Computed values

- monoclinic benzene (C6H6) (space group P21/c): HSE06+D3(BJ) V/N 9.4 Å³ per atom; vs lab value: volume 8.51 Å³/atom (296 K, diffraction)